1. GaAlB2N4 (space group P3m1), (11-20) surface, 4.3 Å film: optB88-vdW EA 3.8 eV
2. Fe-Co compound FeCo2 (space group No. 164), (0001) slab, film thickness 6.1 Å: PBE N(E) within ~0.2 eV of E_F 1.159 states/eV per atom, electron spin polarization in an energy window around E_F -49.03 %, maximum local spin moment 2.380 Bohr magnetons
3. Sc-Al compound Sc2Al (space group No. 194), Si_Al center, 1/12 substitution: r²SCAN N(E) within ~0.4 eV of E_F 1.042 states/eV per atom
4. skippenite (Bi2Se2Te) (space group R-3m), sheet, 2 layers: PET-MAD-S 1.6+D3(BJ) (machine-learned potential) energy of cleavage 0.3 J m-2
5. Al2AsSb (space group P-4m2): PBE unit-cell parameter a 4.236 Å, lattice parameter c 11.93 Å, density 3.889 g/cc, mean nearest-neighbor separation 2.575 Å, shortest interatomic distance 2.522 Å
6. B20 manganese monosilicide, (001) slab, film thickness 6.7 Å: PBEsol workfunction 4.4 eV
7. A15 AlV3: TPSS maximum local spin moment 0.288 Bohr magnetons
8. Pt-Zn-Al compound PtZnAl4, (100)-cut slab, ~9 Å thick: LDA unit-cell parameter a 4.967 Å, b lattice parameter 6.126 Å, mean nearest-neighbor separation 2.504 Å, geometric thickness (center to center of the outermost atoms) 7.494 Å
9. BiSb3S3Te3, Se substituting for Te (site 1 of 3) in a sheet, 1 in 6: PBE unit-cell parameter a 4.124 Å, b lattice parameter 7.153 Å, geometric thickness (center to center of the outermost atoms) 7.196 Å, average bond length at the dopant site (6 nearest neighbors) 3.035 Å, relative change in area per atom -0.972 %
10. YSc2N3 (space group Immm), C substituting for N (site 2 of 2), 16.7% C: PBEsol unit-cell parameter a 3.270 Å, b lattice parameter 4.619 Å, lattice parameter c 9.868 Å, average bond length at the dopant site (6 nearest neighbors) 2.348 Å, atomic volume change ΔΩ/Ω_0 1.652 %
11. magnesium scandium gallium oxide (MgScGaO4) (space group No. 160), v_Sc^{0} center, 28 atoms per supercell: r²SCAN net magnetic moment of the simulation cell (spin only) 3.001 Bohr magnetons, maximum local spin moment 0.580 Bohr magnetons
12. CuI2O2Sr2 (space group No. 139), ultrathin sheet, 1L: PBE+D3 (remark: doubtful) N(E) within ~0.2 eV of E_F 0.136 states/eV per atom
13. ordered Sb2S1.5Te1.5 (space group No. 12): PBEsol average distance from S to its 3 nearest neighbors 2.749 Å
14. BiSbTe3 (space group No. 160), ultrathin sheet, 1L: PBE+D3(BJ) EA 4.3 eV
15. ordered Hf0.5Zr0.5Si (space group No. 11): PBE formation energy per atom -0.9 eV/atom
16. TiVO4 (space group Cmmm), (010) surface, 9.9 Å film: PBE N(E) within ~0.2 eV of E_F 0.346 states/eV per atom, electron spin polarization in an energy window around E_F 99.97 %, maximum local spin moment 1.348 Bohr magnetons
17. ordered In0.5Al0.5P (space group No. 8): r²SCAN calculated band gap E_g 1.9 eV; vs measured: In0.5Al0.5P (alloy, F-43m): smallest direct gap = 2.61 eV (film, 6e+17 carriers per cm³, p-type cladding layer in laser structure, photoreflectance)
18. rock salt lutetium monosulfide (space group No. 225): PBEsol unit-cell parameter a 5.306 Å, density 9.206 g/cc, mean nearest-neighbor separation 2.653 Å, shortest interatomic distance 2.653 Å; vs measured: a = 5.32 Å (diffraction)
19. Cd3SSeTe (space group No. 44), (100) slab, film thickness 4.4 Å: PBE0@PBE calculated lowest direct bandgap 3.080 eV
20. ordered Sn0.5Si0.5O2 (space group No. 22): PBEsol calculated band gap E_g 2.5 eV
21. CrCo2Si (space group Fm-3m), (110) surface, 5.9 Å film: PBEsol workfunction 4.8 eV
22. ordered In0.5Al0.5N (space group No. 122), (110) slab, film thickness 5.0 Å: rev-vdW-DF2 (remark: doubtful: it includes the strain energy of another functional's geometry) surface energy γ 2.0 J m-2
23. Br2Cl2LiNa3 (space group No. 35): PBE density 2.090 g/cc, mean nearest-neighbor separation 2.577 Å, unit-cell parameter a 8.745 Å, b lattice parameter 8.963 Å, lattice parameter c 6.216 Å, average distance from Br to its 4 nearest neighbors 2.776 Å
24. B3C6N2P (space group No. 1): PBE (remark: doubtful: it includes the strain energy of another functional's geometry) energy of mixing ΔE_mix (reference states: BC2N and BC2P, both in space group Pmm2) 109.3 meV atom⁻¹